Compound  Symmetry  Functional  Average volume per atom [Å³/atom]  experiment
K3SbS4  Cmc21  rev-vdW-DF2  28.6  volume = 29.12 Å³/atom (diffraction)
monoclinic digallium trisulfide  Cc, No. 9  rVV10  22.3  volume = 21.34 Å³/atom (294 K, diffraction)
alpha-trilithium nitride  -  vdW-DF3-opt2  10.9  volume = 11.36 Å³/atom (diffraction)
CuCd(SeO3)2  P21/c, No. 14  PBEsol  14.2  volume = 14.13 Å³/atom (293 K, diffraction)
YAu2  I4/mmm, No. 139  BLYP  22.7  -
Co2FeGa  Fm-3m, No. 225  r²SCAN+rVV10  11.3  volume = 11.80 Å³/atom (diffraction)
o-Ni4B3  -  PBE  8.4  volume = 8.36 Å³/atom (diffraction)
OsSe2  Pa-3  revTPSS  17.6  volume = 17.52 Å³/atom (diffraction)
pyrochlore neodymium zirconium oxide  -  r2SCAN  14.0  volume = 13.86 Å³/atom (diffraction)
CaC2 (calcium dicarbide)  I4/mmm, No. 139  LAK  16.1  CaC2 (P-1): volume = 16.32 Å³/atom (diffraction)
Li2WO4  R-3  HSEsol  13.3  volume = 13.61 Å³/atom (diffraction)
KBaB5O9  P21/c  PBE+D3  12.5  volume = 12.29 Å³/atom (296 K, diffraction)
UB2 (uranium diboride)  P6/mmm, No. 191  B3LYP  11.6  volume = 11.28 Å³/atom (diffraction)
zircon erbium vanadate  -  revPBE  13.6  volume = 13.17 Å³/atom (diffraction)
PbO (plumbous oxide)  P4/nmm, No. 129  r²SCAN0  21.1  volume = 19.64 Å³/atom (diffraction)
Ba2GaSe4  P21/c  revPBE  33.0  -